Cs2RbTaO8 in I-42m; DFT (LDA); calculated bandgap: 3.44 eV
Cs2Tl2I3Cl3 in R3m; HSE06@PBE; calculated bandgap: 1.07 eV
cubic perovskite barium titanium oxide, uniaxial [111] strain of +1.5%; GW (G0W0@PBE); calculated bandgap: 3.05 eV [measured: unstrained BaTiO3 (Pm-3m): band gap 3.41 eV (thermal gap from high-temperature equilibrium conductivity (above 600 C), conductivity minimum vs PO2)]
InSc3O6 in R3, (0001) biaxial strain, ε = +2%; DFT-PBEsol; calculated bandgap: 3.43 eV
YAlS3 in R-3c; GW (G0W0@PBE); calculated bandgap: 2.48 eV
Hf3SnO8 in P-4m2; HSE06@PBE; calculated bandgap: 4.17 eV
rhombohedral nickel subsulphide, uniaxial [11-20] strain of -1.6%; WC; calculated bandgap: 0.00 eV [measured: unstrained Ni3S2 (R32): band gap 0 eV (a metal, no gap)]
SnSi3C4 in P3m1; HSE06@PBE; calculated bandgap: 1.95 eV
alpha-quartz SiO2 in P3121; rSCAN; calculated bandgap: 6.47 eV [measured: band gap 9.0 eV (quartz, approximate)]
CdZn3S2Te2 in Cmm2, (010) biaxial strain, ε = +1%; DFT-PBEsol; calculated bandgap: 0.70 eV
In2GaP3 in Cc; PBE0; calculated bandgap: 2.65 eV
tungsten hexachloride (WCl6) in Im-3m; HSE06@PBE; calculated bandgap: 3.21 eV